Computed values

Mo$_2$Pd intermetallic (space group P$\bar{1}$), (001) surface, slab: large by r2SCAN -> adsorption energy of F by r2SCAN -0.08 eV
lithium vanadium molybdenum oxide (LiVMoO$_6$) (space group P$\bar{1}$) by r2SCAN -> shear modulus 37 GPa, Young's modulus 95 GPa
dysprosium oxide (Dy$_2$O$_3$) (space group R$\bar{3}$c), (01$\bar{1}$2) surface by r2SCAN (remark: 4f levels left out) -> ionization potential 4.76 eV
HfSiSe(001) surface (space group P4/nmm) by r2SCAN (remark: on (001), next to Hf and Se) -> barrier to splitting gaseous H2 in r2SCAN 2.19 eV, transition-state energy for splitting H2 in r2SCAN 2.19 eV, energy of H2's fragments side by side in r2SCAN 1.93 eV
WPt3 (space group P-3m1) by r2SCAN -> density 20.70 g/cm³, energy above competing phases 170 meV/atom, cohesive energy 6.37 eV/atom, states at Fermi level 0.96 per eV per atom
copper aluminum telluride (CuAlTe$_2$) (space group I$\bar{4}$2d) by HSE06 -> calculated least direct gap 2.21 eV, calculated band gap with spin-orbit coupling 1.99 eV [expt.: band gap 2.06 eV, band gap 2.06 eV]
Ca2Sn3O8 (space group C2/m), (100) surface by r2SCAN -> surface energy 0.85 J/m²
Co$_{15}$Ni$_2$Pb intermetallic (space group P4/nmm) by r2SCAN -> density 9.33 g/cm³, energy above competing phases 34 meV/atom, cohesive energy 4.59 eV/atom, states at Fermi level 0.64 per eV per atom
titanium tantalum nitride (TiTa$_4$N$_3$) (space group R$\bar{3}$m) by r2SCAN -> density 13.63 g/cm³, energy above competing phases 84 meV/atom, cohesive energy 7.54 eV/atom, states at Fermi level 0.48 per eV per atom
nickel palladium indium nitride (Ni$_{13}$Pd$_5$In$_6$N$_4$) (space group P4/mmm) by r2SCAN -> shear modulus 63 GPa, Young's modulus 169 GPa
barium oxide (BaO) (space group P6$_3$/mmc) by PBEsol -> density 6.27 g/cm³, energy above competing phases -458 meV/atom [expt.: BaO (halite, Fm-3m): density 6.09 g/cm³ (calculated from molar volume)]
lithium iron aluminum oxide (Li$_3$FeAl$_2$O$_6$) (space group P4$_3$2$_1$2), neutral vacancy on the O sublattice by r2SCAN+U -> change of the net moment by a vacancy -2 μB